{"formula": "Zr5CN4", "sg": "R-3m", "case": "interstitial Cl", "xc": "r2SCAN", "volume occupied by a single inserted Cl atom [Å³]": 23.4, "change in total magnetic moment of the cell on adding one Cl atom [Bohr magnetons]": 0.00}
{"formula": "tetragonal Li₂₄CaMn₃Cl₃₂", "sg": "I4/mmm, #139", "xc": "r2SCAN+U", "formation energy from the elements [eV per atom]": -2.02}
{"formula": "orthorhombic Ti₃AlN(001) surface", "sg": "Cmcm, #63", "xc": "r2SCAN", "surface formation energy [J/m2]": 2.12}
{"formula": "AgAlSeS", "sg": "Cc", "xc": "HSE06", "magnetic moment per atom [μB/atom]": 0.00}
{"formula": "α-germanium(II) selenide", "lab value": "volume 22.57 Å³/atom (diffraction)", "xc": "rev-vdW-DF2", "average volume per atom [Å^3/atom]": 23.5}
{"formula": "Rb2PbO2", "sg": "P-1", "xc": "r2SCAN+rVV10", "magnetic moment per atom [μB/atom]": 0.00}
{"formula": "Ba2CrWO6", "sg": "I4/mmm", "xc": "r2SCAN+U", "modulus of rigidity [GPa]": 99, "modulus of elasticity [GPa]": 248}
{"formula": "rhombohedral Zr₃N₂", "sg": "R-3m, #166", "xc": "r2SCAN", "bulk modulus B [GPa]": 196}
{"formula": "monoclinic Cd₂ZnS₃", "sg": "Cc, #9", "xc": "r2SCAN+rVV10", "average volume per atom [Å^3/atom]": 22.9}
{"formula": "orthorhombic caesium tetraiodocadmate", "sg": "Pnma, #62", "lab value": "Cs2CdI4 (P21/m): volume 48.51 Å³/atom (diffraction)", "xc": "r2SCAN", "average volume per atom [Å^3/atom]": 51.1}
{"formula": "monoclinic Mg₅CdS₆", "sg": "C2/m, #12", "xc": "r2SCAN+U, scaled to measurement", "r2SCAN+U-derived photon energy of Mn(II) emission [eV]": 1.84}
{"formula": "monoclinic Ni₂V₄O₉", "sg": "Cc, #9", "xc": "r2SCAN+U", "average volume per atom [Å^3/atom]": 9.9}
{"formula": "tetragonal Mg₃BeS₄", "sg": "I-42m, #121", "xc": "r2SCAN", "average volume per atom [Å^3/atom]": 20.3}
{"formula": "tetragonal Cd₂SiTe₄", "sg": "I-4, #82", "xc": "HSE06", "calculated minimum direct energy gap [eV]": 1.84, "calculated band gap with SOC [eV]": 1.56}
{"formula": "ScWN3", "sg": "R3c", "xc": "r2SCANh", "magnetic moment per atom [μB/atom]": 0.00}
{"formula": "triclinic Sr₇Ag₈Be(AsO₄)₈", "sg": "P1, #1", "xc": "HSE06", "formation energy from the elements [eV per atom]": -1.68}
{"formula": "tetragonal Cs₃ZnBr₅(111) surface", "sg": "I4/mcm, #140", "xc": "r2SCAN+rVV10", "surface formation energy [J/m2]": 0.25}
{"formula": "orthorhombic rubidium metatitanate", "sg": "Cmce, #64", "xc": "HSE06", "calculated minimum direct energy gap [eV]": 5.57, "calculated band gap with SOC [eV]": 5.54, "ρ_calc [g/cc]": 3.64, "ΔE vs. competing phases [meV atom⁻¹]": -37}
{"formula": "monoclinic BiSb₂Se₂", "sg": "C2/m, #12", "xc": "r2SCAN+D4", "magnetic moment per atom [μB/atom]": 0.00}
{"formula": "Fe5Co", "sg": "P-3m1", "xc": "r2SCAN", "magnetic moment per atom [μB/atom]": 2.50}
{"formula": "cubic ordered In₀.₇₅Al₀.₂₅Sb", "sg": "P-43m, #215", "xc": "HSE06", "calculated energy gap [eV]": 0.84}
{"formula": "tetragonal Ti₇RuAl₂₄(001) surface", "sg": "P4/mmm, #123", "xc": "r2SCAN", "surface formation energy [J/m2]": 1.84}
{"formula": "quaternary Heusler MnCoNiSn", "sg": "F-43m", "lab value": "saturation moment per atom 1.2 μB (5 K, magnetisation isotherm to 50 kOe)", "xc": "r2SCAN+rVV10", "max. atomic moment [Bohr magnetons]": 3.77, "magnetic polarization J [T]": 1.28, "abs(P(E_F)) [%]": 31, "energy change from FM to the most stable non-FM ordering [meV per magnetic atom]": 103}
{"formula": "orthorhombic Hf₃GeN", "sg": "Cmcm, #63", "case": "interstitial sulfur (Sᵢ)", "xc": "r2SCAN", "remark": "with one N atom pushed out of its site, with the framework broken", "S binding energy (one added atom) [eV]": -0.36}